PBE0 predicts that HfMg$_2$O$_4$ (space group Imma) has a theoretical smallest direct gap of 6.712 eV.
PET-OMat-S (machine-learned potential) gives Hg$_2$Cd$_4$SSe$_5$ (space group P3m1) (uniaxial strain ∥ [0001]: +1%, transverse dimensions constant) a strain energy E$_s$ of 0.686 meV atom⁻¹ and a σ (uniaxial, tension positive) of 0.732 GPa.
PBE+D3(BJ) gives YNbAs2Cl2 (space group P-6m2) a volume per atom of 21.1 A^3/atom.
rev-vdW-DF2 gives ZrSi$_2$O$_6$ (space group C2) a hole effective mass m$_h$* harmonically averaged over directions of 3.841 m_0.
Experimentally, Pb2Cs2Br3I3 (alloy, Pnma) has a band gap of 2.17 eV (film, 295 K, optical absorption). r²SCAN predicts that Pb$_2$Cs$_2$Br$_3$I$_3$ (space group Pmmm) has a theoretical smallest direct gap of 1.642 eV.
LAK gives SnHfO$_4$ (space group Pmmm) (fixed HfTiO$_4$ cell) an average electron effective mass of 0.40 m_0.
PBE predicts that AuInS$_3$ (space group C2/c) (-2.4% biaxial strain parallel to (100)) has a strain energy E$_s$ of 4.528 meV atom⁻¹ and a mean in-plane stress (negative in compression) of -1.355 GPa.
LDA predicts that Al$_2$CoCu (space group P4/mmm) has an E$_f$ of -0.47 eV atom⁻¹.
PBEsol predicts that CoNi3Si8 (space group Pm-3m) (-0.75% biaxial strain in the (001) plane) has a strain energy E$_s$ of 1.034 meV atom⁻¹ and a mean in-plane stress (negative in compression) of -1.636 GPa.
PBE predicts that Ti$_3$CN$_2$ (space group P$\bar{3}$m1) has a ρ × λ parallel to the c axis of 7.502 10⁻¹⁶ Ω m².
MACE-MPA-0 (machine-learned potential) predicts that PdLi$_2$I$_6$ (space group I4/mmm) (remark: doubtful: it relaxed to a cell whose proportions differ from the given one's by over 8%) has a volume per atom of 35.6 A^3/atom.
SevenNet-l3i5 (machine-learned potential) gives delta3-MoN (+0.75% biaxial strain parallel to (0001)) a strain energy E$_s$ of 1.472 meV atom⁻¹ and a mean in-plane stress (negative in compression) of 3.029 GPa.
PBE gives MgS (space group F$\bar{4}$3m) a ν$_{VRH}$ of 0.341, a longitudinal sound velocity v$_l$ (polycrystalline) of 6.359 km s⁻¹, a shear sound speed (polycrystalline) of 3.126 km s⁻¹ and a Debye temperature Θ$_D$ from the average sound velocity of 366.9 K.
PW91 predicts that B$_2$AsSb (space group P3m1) (-2.4% biaxial strain parallel to (0001)) has a strain energy E$_s$ of 17.71 meV atom⁻¹ and a mean in-plane stress (negative in compression) of -7.486 GPa.
r²SCAN gives Pd$_2$SrAs$_2$ (space group P4/nmm) a density of states within about 0.2 eV of the Fermi energy of 0.469 states/eV per atom.
PBE predicts that Ti$_8$CN$_7$ (space group Cmmm) has a density of states within about 0.4 eV of the Fermi energy of 0.401 states/eV per atom.
r²SCAN gives PbCdS2 (space group I4/mcm) (at 1.5 GPa) a ΔV/V of -2.417 %.
PBE gives NiPtCo$_2$Fe$_2$ (space group Amm2) a lattice parameter along the a axis of 2.887 Å, a b of 5.652 Å, a lattice parameter c of 17.89 Å, a mass per unit volume of 11.00 g/cm3, a mean NN distance of 2.455 Å and a shortest Pt–X distance (X in the first shell) of 2.653 Å.
PBE+D3(BJ) predicts that Bi$_2$ScSbSe$_6$ (space group R3m) has a mass per unit volume of 6.616 g/cm3, a mean NN distance of 2.808 Å, a lattice parameter along the a axis of 4.026 Å, a lattice parameter c of 56.78 Å and a mean radius of the first coordination shell around the selenium site of 2.887 Å.
GLLB-SC predicts that Au$_3$CsO$_2$ (space group P$\bar{3}$m1) (remark: doubtful) has a hole effective mass m$_h$* harmonically averaged over directions of 0.823 m_0.
PBEsol predicts that ZnCd$_5$S$_6$ (space group R3) (-2% biaxial strain parallel to (0001)) has an out-of-plane strain normal to (0001) of 1.780 %.
RPBE gives W2PtNi (space group C2/m) a density of states within about 0.2 eV of the Fermi energy of 0.878 states/eV per atom and a Fermi-surface average of v$_F$ of 4.447 10⁵ m/s.
Experimentally, unstrained GaN (wurtzite, P63mc) has a hole mass of 0.8 m_e. LDA gives zinc-blende GaN (space group F-43m) (+3% biaxial strain in the (110) plane, other dimensions held) a hole effective mass m$_h$* harmonically averaged over directions of 0.309 m_0, a strain energy E$_s$ of 29.80 meV atom⁻¹ and a mean in-plane stress (negative in compression) of 13.51 GPa.
PBE gives CoAgO$_2$ (space group P4/mmm) (remark: not the ground state) a magnetization M of 0.78 Bohr magnetons per atom.
LAK predicts that a two-dimensional (2D) nanosheet of TiHf$_4$Se$_{10}$ has an E$_{vac}$ − E$_{VBM}$ of 5.86 eV.
PET-OMAD-S (machine-learned potential) predicts that Al$_2$In$_2$PSbAs$_2$ (space group C2) has a bulk modulus of 59 GPa.
PET-OMAD-S (machine-learned potential) gives SnPb$_5$S$_4$Se$_2$ (space group C2/m) a bulk modulus of 52 GPa.
PBEsol predicts that Au$_{10}$HfCa (space group P6/mmm) (fixed CaHfPd$_{10}$ cell) has a mean NN distance of 2.668 Å and a mean radius of the first coordination shell around the gold site of 2.719 Å.
LDA gives Cu2In2SSe3 (space group C2) a volume per atom of 22.7 A^3/atom.
HSE06 predicts that a sheet of ZrSe2 has a theoretical smallest direct gap of 1.854 eV.
vdW-DF-C09 predicts that SnGeSi$_{14}$ (space group P$\bar{4}$2m) has a theoretical smallest direct gap of 0.241 eV.
PBEsol predicts that C15 Al$_2$Sc has a ν$_{VRH}$ of 0.182, a longitudinal sound velocity v$_l$ (polycrystalline) of 7.892 km s⁻¹, a shear sound speed (polycrystalline) of 4.919 km s⁻¹ and a Debye temperature Θ$_D$ from the average sound velocity of 618.4 K.